formula	symmetry	case	method	remark	magnetization M [Bohr magnetons per atom]	measured
NbSe4Te2V2	P3m1, trigonal	-	TM	-	0.29	-
FeNi4Pd2Pt	Pmmm, orthorhombic	-	DFT (PBEsol)	doubtful: it relaxed to a cell whose proportions differ from the given one's by over 8%	0.80	-
C2MnO6Pb	R-3m, rhombohedral	-	HSE06 hybrid DFT	-	0.50	-
MnPt9Sc2	I4/mmm, tetragonal	I4/mmm order with 67% unlike pairs	r2SCAN meta-GGA	not the ground state	0.41	-
Ag5Ni3	Cmmm, orthorhombic	spins ferromagnetic	r2SCAN meta-GGA	doubtful	0.12	-
Mn2FePd9	P-3m1	on the lattice of Mn2FeNi9	DFT (PBEsol)	-	0.98	-
L12 Fe3Pt	Pm-3m, cubic	+0.5% biaxial strain in the (111) plane	OFR2	-	2.16	unstrained Fe3Pt (Cu3Au (L1_2) type, ordered, Pm-3m): saturation moment per atom = 2.2 μB (extrapolated to 0 K, magnetization)
FLaNb2NiO7	P4/mmm, tetragonal	-	DFT (PBEsol)	-	0.17	-
CrLaRuSi2	I-4m2, tetragonal	-	TPSS	-	0.44	-
Fe6GeIn	P4/mmm, tetragonal	-	DFT (PBEsol)	-	1.68	-
F6In2V	C2/m, monoclinic	spins alternating (110) planes	BLYP	-	0.00	-
Fe2CoMn3	P2/m	-	BLYP	-	0.00	-
HfIn4TiZr4	P4/m, tetragonal	-	rVV10	doubtful: the run may have ended in a false, metastable or unconverged electronic or spin state	0.00	-
BaCrF6	Fm-3m	spins up-up-down	DFT (PBEsol)	-	0.08	-
CaCoF5	C2/m, monoclinic	-3% biaxial strain in the (001) plane	r2SCAN meta-GGA	-	0.00	-
Co4NiTa	F-43m, cubic	-	PBEsol+SOC	-	0.63	-
LaFeO3	Imma	-	DFT (PBEsol)	-	0.59	LaFeO3 (orthorhombic perovskite, Pnma): saturation moment per atom = 0.0088 μB (single crystal, in a saturating field, weak ferromagnetic moment of canted antiferromagnet, bulk)
Fe3Ge	Pm-3m, cubic	spins parallel	optB86b-vdW+SOC	-	1.55	Fe3Ge (cubic L1_2 (ε1), Pm-3m): saturation moment per atom = 1.65 μB (0 K)
CeZnIn	P63/mmc	-	mBEEF	-	0.54	-
SrEu4Mg	P4/mmm	-	r2SCAN meta-GGA	-	5.24	-
CoGe3Pd3Ti2	Amm2, orthorhombic	-	optB88-vdW	-	0.22	-
CoFe5Ni	Cm, monoclinic	-3% biaxial strain in the (100) plane	DFT (PBEsol)	-	2.13	-
MnNi6Hg	P4/mmm	-	r2SCAN meta-GGA	-	0.87	-
CoNi	Pmma	at 20 GPa	r2SCAN meta-GGA	-	1.29	Co0.5Ni0.5 (alloy, fcc, Fm-3m) at ambient pressure: saturation moment per atom = 1.173 μB (298 K)
tetragonal BaCoS2	P4/nmm	-	WC	-	0.44	-
Al2FeIr2MnZr2	P-4m2, tetragonal	-	DFT-LDA	-	0.10	-
chi-Co3W	-	+1.6% biaxial strain in the (10-10) plane, other dimensions held	DFT (PBEsol)	-	0.21	-
RhNi7	Fm-3m	-2.4% biaxial strain in the (001) plane	r2SCAN meta-GGA	-	0.75	-
Co4Ga2MnV	R3m, rhombohedral	R3m order with 25% unlike pairs	DFT (PBEsol)	-	0.76	-
Fe6Si	R-3m, rhombohedral	at 5 GPa	OFR2	-	1.73	-
Ag2Cu2Rh3	Amm2, orthorhombic	-	r²SCAN+D3(BJ)-ATM	-	0.06	-
B2Co3Sm	P6/mmm, hexagonal	-	DFT (PBEsol)	-	0.80	saturation moment per atom = 0.03 μB (powder, 4.2 K, magnetization in fields to 5 T)